| formula | symmetry | system | expt. | theory | remark | result |
|---|---|---|---|---|---|---|
| CoPt4 | I4/mmm | - | - | MACE-MPA-0 (machine-learned potential) | - | bulk modulus 258 GPa |
| CsClF6 | R-3m, No. 166 | - | - | PBEsol | - | volume 18 Å³ per atom |
| Zn2Hg2SSe3 | P3m1 | +2.4% biaxial strain in the (0001) plane | - | HSE06 | - | calculated band gap 0.8 eV |
| Ba2Pt2Pd2As3 | I-4m2 | - | - | PBEsol | - | lowest optical phonon at the zone centre (negative if imaginary) 55.82 cm⁻¹ |
| TiRuO3 | R3c | - | - | EV93 | - | hole mass (harmonic mean over directions) 1.109 m_e |
| hcp Pd | P63/mmc, No. 194 | - | Pd (Fm-3m): volume = 14.71 Å³/atom (diffraction) | BLYP | - | volume 16 Å³ per atom |
| cubic Sr2NiWO6 | Fm-3m, No. 225 | - | Sr2NiWO6 (I4/m): ordered moment = 1.9 μB (for Ni, give or take 0.2, at 1.5 K, by neutron diffraction, on a powder) | LDA+U | - | largest spin moment on one atom 1.780 μB |
| Am4AsP3 | Pm-3m, No. 221 | - | - | HSE12s | - | net moment 3.0 μB per atom |
| stannite-type Cu2CoSnS4 | - | - | - | PET-OMat-S (machine-learned potential) | not the ground state | energy of formation -0.3 eV per atom |
| Ta2MnAu9 | P4/mmm, No. 123 | - | - | optB86b-vdW | - | net moment 0.4 μB per atom |
| Hf2NbSi2Ge | Cmmm, No. 65 | - | - | PET-MAD-S 1.6 (machine-learned potential) | - | energy of formation -0.4 eV per atom |
| Al4GaN4As | I-4m2, No. 119 | - | - | r²SCAN | doubtful | density of states within about 0.2 eV of the Fermi level 0.100 states/eV per atom |
| HoFe3B2 | P6/mmm, No. 191 | - | - | LDA | doubtful: a reported test of magnetic order or of stability may not show what is said of it | net moment 1.1 μB per atom |
| orthorhombic SnSe | Pnma, No. 62 | strained +2.4% in shear between [100] and [010] | unstrained SnSe (Pnma): hole mass = 0.35 m_e (photoemission) | rev-vdW-DF2 | - | hole mass (harmonic mean over directions) 0.258 m_e; median energy of the optical transitions 2.418 eV; energy relative to the unstrained cell 0.547 meV/atom; shear stress 0.268 GPa |
| CrIr7 | Fm-3m, No. 225 | - | - | PBEsol | - | lattice constant a 7.619 Å; density 20.99 g/cm³; mean distance to the nearest neighbour 2.694 Å; shortest distance from Cr to its first shell of neighbours 2.694 Å; longest distance from Cr to its first shell of neighbours 2.694 Å |
| FePtNi4 | Cmmm, No. 65 | under biaxial strain of +3% in the (100) plane | - | SevenNet-0 (machine-learned potential) | - | volume 12 Å³ per atom |
| LaPdSb2 | P4/nmm, No. 129 | - | - | PBEsol+D3(BJ) | - | density of states within about 0.4 eV of the Fermi level 0.608 states/eV per atom |
| CoNi2Cu2Al5 | P4mm | - | - | LDA | - | net moment 0.0 μB per atom |
| Cu2MgGeSe4 | I-4, No. 82 | - | - | LDA | doubtful: the gap is so narrow that the bands may be inverted | hole mass (harmonic mean over directions) 0.143 m_e |
| Co5Cu2 | C2/m, No. 12 | - | - | N12 | doubtful: it includes the strain energy of another functional's geometry | energy of formation 0.1 eV per atom |
| Tl2Al2Se3Te | Pm, No. 6 | - | - | LDA | - | calculated band gap 0.5 eV |
| In3GaP2As2 | Amm2, No. 38 | - | - | MACE-MPA-0 (machine-learned potential) | - | energy of formation -0.3 eV per atom |
| AuGe4P2 | C2/m, No. 12 | - | - | HSE06 | - | density of states within about 0.2 eV of the Fermi level 0.230 states/eV per atom |
| TaMnRh6 | P4/mmm, No. 123 | - | - | PBEsol+DMFT | - | largest lasting moment of a d shell in the paramagnet 3.533 μB; largest instantaneous moment of a d shell 3.725 μB |
| Mn3Sn | Fm-3m, No. 225 | - | - | HSE06 | not the ground state | net moment 3.1 μB per atom |
| ZrCo3 | Pm-3m | - | - | PBEsol | - | energy of formation -0.2 eV per atom |
| TaNb2Mo8 | C2/m, No. 12 | - | - | PBEsol | without LO-TO splitting | top optical phonon 255 cm⁻¹ |
| SnPtSe4 | C2/m, No. 12 | - | - | r²SCAN+rVV10 | doubtful: two programs disagree under rev-vdW-DF2 | calculated band gap 0.7 eV |
| MnCo3Pt2Ni2 | P-4m2, No. 115 | at 8 GPa | - | r²SCAN+rVV10 | - | net moment 1.4 μB per atom |
| ScBi2S4 | R-3m, No. 166 | - | - | BEEF-vdW | doubtful: it includes the strain energy of another functional's geometry | energy of formation -0.8 eV per atom |
| HfWO5 | Pm | - | - | PBEsol | - | calculated band gap 1.5 eV |
| In5SbTe9 | P31m, No. 157 | - | - | optB88-vdW | doubtful: it includes the strain energy of another functional's geometry | energy of formation -0.2 eV per atom |